Computed values

[r2SCAN] Ba2OsH6 [Fm-3m]: cell volume per atom = 14.5 Å3/atom
[vdW-DF2] BaCa3Zn4Ge4 [C2/m]: cell volume per atom = 25.6 Å3/atom
[PBEsol] D022 HfAl3: cell volume per atom = 16.9 Å3/atom
[HISS] Ti2Sn [P63/mmc]: cell volume per atom = 17.7 Å3/atom; vs experiment: volume 17.81 Å³/atom (diffraction)
[PBEsol] Cu4AlSn [F-43m]: cell volume per atom = 13.8 Å3/atom
[HSE06] YAuCuIn [Imm2]: cell volume per atom = 19.8 Å3/atom
[PBEsol] Ti4PtAg [Cmmm]: cell volume per atom = 16.0 Å3/atom
[r2SCAN] Ba2RuZnO6 [Fm-3m], +1% [111] uniaxial strain (remark: not the ground state): cell volume per atom = 13.2 Å3/atom
[BLYP] Ga2Al4AsSb5 [P3m1]: cell volume per atom = 30.6 Å3/atom
[LDA] Rb2MgZnSTe2 [Cm]: cell volume per atom = 30.8 Å3/atom
[PBEsol] chalcostibite CuSbS2 [Pnma], at p = 8 GPa: cell volume per atom = 18.2 Å3/atom; vs experiment: CuSbS2 (Pnma) at ambient pressure: volume 20.70 Å³/atom (diffraction)
[PBEsol] AlIn6GaN8 [P3m1]: cell volume per atom = 14.3 Å3/atom
[rVV10] TlSiS3 [P-31m], ε_biax = +0.5% in the (0001) plane: cell volume per atom = 23.6 Å3/atom
[PBEsol] BaSrIrNiO6 [F-43m]: cell volume per atom = 12.2 Å3/atom
[HSE03] ZnSe [Fm-3m]: cell volume per atom = 19.0 Å3/atom; vs experiment: ZnSe (F-43m): volume 22.55 Å³/atom (diffraction)
[TPSS] LaTi2Al4 [I4/mmm]: cell volume per atom = 18.8 Å3/atom
[N12] MoRh6Sn [P4/mmm]: cell volume per atom = 14.5 Å3/atom
[HSE06] Ti3VC2Si2 [Pm]: cell volume per atom = 12.4 Å3/atom
[PET-OMAD-S (machine-learned potential)] Y2Pt3PdZn2 [P3m1]: cell volume per atom = 18.1 Å3/atom
[SevenNet-l3i5+D3(BJ) (machine-learned potential)] CaY2O4 [Fd-3m]: cell volume per atom = 15.9 Å3/atom
[PBEsol] VTaNbC3 [Imm2]: cell volume per atom = 10.3 Å3/atom
[r2SCAN] PdPtGe [F-43m]: cell volume per atom = 16.5 Å3/atom
[HISS] Ti2Te [P63/mmc]: cell volume per atom = 19.5 Å3/atom
[r2SCAN+D3(BJ)] N2H8AtCl [F-43m], at p = 3 GPa: cell volume per atom = 10.6 Å3/atom
[SevenNet-l3i5 (machine-learned potential)] RuIr5 [Cmmm]: cell volume per atom = 14.4 Å3/atom
[r2SCANh] SrTiF5 [C2/c], at p = 3 GPa: cell volume per atom = 14.7 Å3/atom
[MACE-MPA-0+D3(BJ) (machine-learned potential)] Cd3Hg2Se5 [I-4m2], -2% uniaxial strain along [100]: cell volume per atom = 29.1 Å3/atom
[LDA] GaBNSb [P3m1], +3.6% biaxial strain in the (0001) plane: cell volume per atom = 15.5 Å3/atom
[r2SCAN] IrRh4Al5 [P4/m]: cell volume per atom = 13.2 Å3/atom
[r2SCAN] NaAg2BiBr4Cl2 [P1]: cell volume per atom = 28.9 Å3/atom
[SevenNet-0 (machine-learned potential)] infinite-layer LaNiO2, ε_biax = -1% in the (100) plane: cell volume per atom = 13.2 Å3/atom
[LDA] beta-NaS: cell volume per atom = 20.3 Å3/atom; vs experiment: NaS (R-3m): volume 26.23 Å³/atom (diffraction)